Computed values

formula  space group  case  measured  method  remark  cell volume per atom [A^3/atom]
PbHgSSe  P3m1  -  -  TM  -  28.1
ZrAu$_{2}$  I4/mmm  -  -  OFR2  -  18.4
InAlPAs  P$\bar{4}$m2  -  -  PBEsol  -  24.1
Na$_{3}$AuO  Pm$\bar{3}$m  +3% biaxial strain in the (001) plane  -  PBEsol+D3(BJ)  -  18.6
Ni5Sn  Cmmm  -  -  r2SCAN+rVV10  -  11.8
Sn2GeSi2  R-3m  -1.6% biaxial strain in the (0001) plane  -  r2SCAN+SOC  -  25.6
Cs2KInCl6  R-3  -  -  PET-OMAD-S (machine-learned potential)  -  32.2
Li$_{3}$Ba$_{2}$SrP$_{3}$  R32  -  -  PBEsol  -  23.6
Cu$_{2}$CrInO$_{4}$  C2/m  -  -  r2SCAN  not the ground state  12.3
cubic tin telluride  -  -  volume = 31.55 Å³/atom (diffraction)  PBEsol  -  30.8
Au$_{2}$CuSbSe$_{4}$  I$\bar{4}$2m  -  -  HSE06  -  25.6
SrCaSbI  R3m  -  -  LAK  -  38.9